Cr$_2$WB$_3$ (Amm2) by PET-OMat-S (machine-learned potential) → K$_0$ 287 GPa
ordered W$_{0.75}$Mo$_{0.25}$Ge$_{0.75}$Si$_{1.25}$ (P4mm) by PET-OMAD-S (machine-learned potential) → K$_0$ 199 GPa
Be12Ni (I4/mmm) by r²SCAN → K$_0$ 126 GPa
fcc Cu by GFN1-xTB (tight binding) → K$_0$ 72 GPa; vs lab value: bulk modulus 140 GPa (cold-drawn)
NbMoS$_4$ (P$\bar{6}$m2) by r2SCAN+D3(BJ) → K$_0$ 58 GPa
MoAs (I41md), on the lattice of NbAs by DFT-LDA → K$_0$ 148 GPa
CsCl-type FeCo by GGA-PBE → K$_0$ 190 GPa; vs lab value: bulk modulus 188 GPa (300 K)
AgK$_2$F$_3$ (P$\bar{3}$m1) by GGA-PBE → K$_0$ 37 GPa